First-principles data

| Crystal | Space group | Functional | Result | experimental value |
|---|---|---|---|---|
| HfGeO4 | I41/a | rVV10 | calculated E_g^dir 3.78 eV | - |
| Bi2ZnB2O7 | Pba2 | r²SCANh | shear modulus (isotropic average) 50.7 GPa; tensile modulus (isotropic) 131 GPa; isotropic Poisson's ratio 0.291; C11 176 GPa; C12 65.2 GPa; C13 73.4 GPa | - |
| γ-copper(I) iodide | - | r²SCAN+rVV10 | length of lattice vector a 5.981 Å | a = 6.043 Å (sphalerite, 298 K) |
| B33 HfPt | - | B3LYP | volume 19.3 Å^3/atom | HfPt (Pm-3m): volume = 16.85 Å³/atom (diffraction) |